At the LDA level, In2SnBr2I2 (space group C2/m, No. 12) (remark: doubtful: it includes the strain energy of another functional's geometry) shows a formation energy of -0.79 eV/atom.
According to GGA-PBEsol, CaSr3S4 (space group P4/mmm, No. 123) (biaxial ε_∥ = -1.5%, (100) plane) (remark: without LO-TO splitting) has a highest zone-center phonon of 292 cm-1.
According to HSE06+D3, InGa3Te3Se (space group P3m1, No. 156) has a calculated smallest direct gap of 1.300 eV.
According to r²SCAN, SrAgI6 (space group P-1) has a density of states within about 0.4 eV of the Fermi level of 0.358 states/eV per atom.
At the r²SCAN level, WRuSi2 (space group P-6m2) shows a resistivity from phonons at 300 K (in the basal plane) of 19.15 μΩ cm, a resistivity from phonons at 300 K (along c) of 62.19 μΩ cm, an electron-phonon coupling constant λ of 0.456 and an electrons' mean free path at 300 K of 6.124 nm.
According to TPSSh, AlGa2P2Sb (space group Cm, No. 8) (biaxial ε_∥ = -1%, (100) plane) has a calculated band gap of 1.28 eV.
Experimentally, LiAlSe2 (Pna21) has a band gap of 3.6 eV (powder, optical band gap). At the RS-DDH level, lithium aluminum selenide (LiAlSe2) (space group I-42d, No. 122) shows a calculated band gap of 4.47 eV.
At the GGA-PBEsol level, BaBeSbH (space group P3m1, No. 156) shows an elastic Debye temperature of 321.9 K.
According to GGA-PBEsol, GaSi3C3N (space group Pm, No. 6) (remark: without LO-TO splitting) has a highest zone-center phonon of 838 cm-1.
At the MACE-MPA-0 (machine-learned potential) level, CsRbCd2Bi2 (space group P4mm, No. 99) shows a bulk modulus of 15 GPa.
According to GGA-PBEsol, half-Heusler MgPtSb (space group F-43m, No. 216) (+1% equibiaxial strain in (110), other strain components zero) has a density of states within about 0.2 eV of the Fermi level of 0.423 states/eV per atom, a mean Fermi velocity of 7.796 10⁵ m/s, an energy relative to the unstrained cell of 2.987 meV/atom and a mean in-plane stress, positive in tension of 2.187 GPa.
At the SevenNet-0 (machine-learned potential) level, BaHgF4 (space group P4/mmm, No. 123) shows a lowest optical phonon at the zone centre (negative if imaginary) of -123.4 cm⁻¹.
According to BEEF-vdW, RbNaBr2 (space group R-3m) (remark: without LO-TO splitting) has a highest zone-center phonon of 137 cm-1.
At the r²SCAN level, HfIrCu (space group Cmcm, No. 63) (biaxial ε_∥ = -0.8%, (010) plane) shows a density of states within about 0.2 eV of the Fermi level of 0.551 states/eV per atom, an energy relative to the unstrained cell of 1.826 meV/atom and a mean in-plane stress, positive in tension of -2.305 GPa.
At the PET-OMat-S (machine-learned potential) level, TiZr2Zn3 (space group P4/mmm, No. 123) shows an elastic constant C44 of 73.95 GPa, a Poisson's ratio (Hill average) of 0.322, a longitudinal speed of sound in a polycrystal of 4.937 km/s, a transverse speed of sound in a polycrystal of 2.529 km/s and an elastic Debye temperature of 324.3 K.
At the MACE-MPA-0 (machine-learned potential) level, BaCa2MgO (space group P4/mmm, No. 123) shows a volume of 28.5 Å³/atom.
According to LDA, In4NP2As (space group P3m1, No. 156) has a calculated band gap of 0.00 eV.
According to DSH, AlB4N5 (space group I-4) (+4.5% biaxial strain in the (001) plane, other dimensions held) has a calculated band gap of 5.53 eV.
According to HSEsol, ZnGa3Al4 (space group Imm2, No. 44) has a density of states within about 0.2 eV of the Fermi level of 0.325 states/eV per atom.
According to GGA-PBEsol, La2Cu2GeZn (space group P-6m2, No. 187) has a lowest optical phonon at the zone centre (negative if imaginary) of 17.14 cm⁻¹.
At the GGA-PBEsol level, Ca2PbTe3 (space group P-3m1, No. 164) shows a hole mass (harmonic mean over directions) of 0.298 m_e, a shear modulus (Hill average) of 24.31 GPa, a Young's modulus (Hill average) of 61.08 GPa, an elastic constant C11 of 71.04 GPa and an elastic constant C12 of 21.40 GPa.
At the HSE level, K4InI5 (space group I4/m, No. 87) shows a calculated band gap of 3.39 eV.
According to DD-r2SCANH, CuAlSSe (space group I212121, No. 24) has a calculated band gap of 2.92 eV.
At the MACE-MPA-0 (machine-learned potential) level, Pd3PtGe (space group Pm, No. 6) shows a volume of 16.3 Å³/atom.
At the DD-PBE0 level, Sr2IBr3 (space group P-4m2, No. 115) shows a calculated band gap of 5.83 eV.
At the r²SCAN level, Ni6Te3Se (space group R3) shows a density of states within about 0.2 eV of the Fermi level of 0.373 states/eV per atom.
According to rVV10, NiSe6Br2 (space group P-1, No. 2) (remark: without LO-TO splitting) has a highest zone-center phonon of 290 cm-1.
According to HISS+SOC, Ga5Al3TeSe7 (space group P3m1, No. 156) has a calculated band gap of 0.99 eV.
According to TPSSh, InAl4BiSb4 (space group Cm) has a calculated band gap of 1.41 eV.
At the LDA level, CsRbK2I4 (space group P2/m, No. 10) shows a volume of 43.9 Å³/atom.
Experimentally, Mo0.5W0.5Se2 (monolayer, P63/mmc) has an optical gap of 1.65 eV (monolayer, 12 K, photoluminescence). According to GLLB-SC, WMoSe4 (space group Cm, No. 8) (at p = 6 GPa) has a calculated band gap of 0.99 eV.
According to LDA, CuAl2Se3I (space group Cm, No. 8) has a volume of 24.1 Å³/atom.